First-principles data

formula; symmetry; system; theory; remark; result; experimental value
CuRu; P4mm; -; r2SCAN+SOC; -; near-Fermi-level density of states (DOS, window half-width ≈ 0.2 eV) 0.914 states/eV per atom; -
Na2CdSnTe4; I-4; -; TASK; -; directionally averaged hole effective mass (harmonic mean) 0.625 m_e; -
Al2InN3; P3m1; ε_[0001] = -3%, uniaxial; MACE-MPA-0 (machine-learned potential); -; average volume per atom 12 A^3/atom; -
CaLi2GeSe2S2; Fmm2; -; PET-OMAD-S (machine-learned potential); -; E_f -1.2 eV/atom; -
AgAuGa2Se4; P2/m; -; PBEsol+D3; -; "directionally averaged hole effective mass (harmonic mean) 0.540 m_e; modulus of rigidity (Hill average) 6.26 GPa; VRH Young's modulus 16.63 GPa; maximum phonon frequency at Γ (simulation cell) 288.5 cm-1; excess enthalpy over a mechanical mixture of P42/m AuGaSe2 and P42/m AgGaSe2 1.838 meV atom⁻¹; isotropic Poisson ratio (VRH) 0.328"; -
InAuZr; F-43m; -1.5% (111) biaxial strain; DFT-r2SCAN; -; average volume per atom 22 A^3/atom; -
Al3GaN4; R-3m; -1% (0001) biaxial strain; MN15; -; calculated direct band gap 7.724 eV; Al0.75Ga0.25N (alloy, wurtzite, P63mc): band gap 5.25 eV (film, 300 K, deep-UV photoluminescence)
Sr2Ca2Cd2P2BiSb; Cm; -; optB88-vdW; -; electron band mass 0.10 m_e; -
KHF2; R-3m; -; DFT-r2SCAN; -; "density ρ 1.906 g/cm^3; ⟨d_NN⟩ 1.516 Å; unit-cell parameter a 4.057 Å; c 14.32 Å; first-shell ⟨d⟩ at the F site 1.136 Å"; KHF2 (tetragonal, I4/mcm): density 2.37 g/cm³ (298 K)
CoIrRuNb; Pmmm; under 1.5 GPa pressure; HISS; -; calculated energy band gap 0.0 eV; -
InMn2CuS4; I-42m; at the lattice parameters of CuMn2InSe4; DFT-r2SCAN; -; lowest optical phonon frequency at Γ (imaginary shown as negative) 51.42 cm-1; -
InCuAgSc; F-43m; +1% (001) biaxial strain; DFT-PBEsol; -; average volume per atom 17 A^3/atom; -
ZrV3B8; P6/mmm; -; DFT-HSE06; doubtful: it includes the strain energy of another functional's geometry; E_f -0.9 eV/atom; -
Al3In2As2Sb3; R3m; -; AM05; -; E_f -0.1 eV/atom; -
Ir2Zr2Ca; I4/mmm; -; rev-vdW-DF2; -; E_f -0.7 eV/atom; -
InAg4Sn; C2/m; on the lattice of AuAg4Sn; DFT-r2SCAN; -; calculated energy band gap 0.0 eV; -